Within DFT-r2SCAN, SSe3Zn4 [R3m] is found to have a formation energy of -0.9 eV per atom.

Within DFT-r2SCAN, Nb5Se4 [I4/m] is found to have a formation energy of -0.8 eV per atom.

monoclinic strontium aluminate was studied in r2SCAN+rVV10, where its formation energy equals -3.4 eV per atom. Measurements on SrAl2O4 (P21) find a formation enthalpy of -2325 kJ/mol, or -3.442 eV/atom (298 K, Barin's thermochemical tables).

Within DFT-r2SCAN, zircon scandium vanadate is found to have a formation energy of -3.1 eV per atom.

Within DFT-r2SCAN, CrO2Pd delafossite is found to have a formation energy of -1.7 eV per atom.

Within DFT-r2SCAN, benitoite-type BaO9Si4 is found to have a formation energy of -3.1 eV per atom.

Within r2SCAN+rVV10, CuLaSb2 [P4/nmm] is found to have a formation energy of -0.8 eV per atom.

InO6Y3 [R-3] was studied in DFT-r2SCAN, where its formation energy equals -3.4 eV per atom.

O8SnTi3 [P2] was studied in DFT-r2SCAN, where its formation energy equals -2.9 eV per atom.

Within DFT-r2SCAN, MnGe2 [I4/mcm] is found to have a formation energy of 0.1 eV per atom.

dichromium boride [Fddd] was studied in DFT-PBEsol, where its formation energy equals -0.4 eV per atom.

Ti3O4 [I4/mmm] was studied in DFT-r2SCAN, where its formation energy equals -3.0 eV per atom.

Within DFT-r2SCAN, Mg3Se2S [Cc] is found to have a formation energy of -1.5 eV per atom.

rock-salt ScBi [Fm-3m] was studied in r2SCAN+rVV10, where its formation energy equals -0.9 eV per atom.

Cd2Ge2As3P [C2] was studied in r2SCAN+rVV10, where its formation energy equals -0.1 eV per atom.

Within DFT-r2SCAN, In3Mg5 [Fmmm] is found to have a formation energy of -0.1 eV per atom.